DFT results

crystal & space group & case & functional & remark & result & experiment \\
\hline
Pt₂S₃Se & - & 2D sheet & r²SCAN & - & CBM depth below vacuum 4.55 eV & - \\
In2AlPAs2 & P1 & - & HSE & - & calculated widest band gap in the vicinity of the Fermi level 1.489 eV; calculated HOMO-LUMO energy gap ΔEHL 1.489 eV & - \\
Mg₃Zn₅S₅Te₃ & P3m1, No. 156 & neutral Zn monovacancy (site 4 of 5), 48-atom cell, from the pure elements & r²SCAN & - & ΔEf 3.26 eV & - \\
Cu₂GeO₃ & Cc, No. 9 & Si substitutional on Ge, 16.7% Si & TASK & - & calculated widest band gap in the vicinity of the Fermi level 0.783 eV; calculated HOMO-LUMO energy gap ΔEHL 0.783 eV & - \\
Rh₂CoCu₂Al₅ & Amm2, No. 38 & (010) face, 4.2 Å film & GGA-PBEsol & - & magnetic moment per atom 0.00 μB/atom & - \\
Ta₂W₂MoS₁₀ & Cm, No. 8 & 2D sheet, 2 layers & HSE06+D3(BJ) & doubtful & ionization potential 5.89 eV & - \\
Heusler YCu₂In & - & - & PET-OMat-S (machine-learned potential) & - & volume per atom 18.2 Å³/atom & volume 17.98 Å³/atom (diffraction) \\
AgInSbS₄ & Imma, No. 74 & - & HSE & - & heat of formation -0.34 eV atom⁻¹ & - \\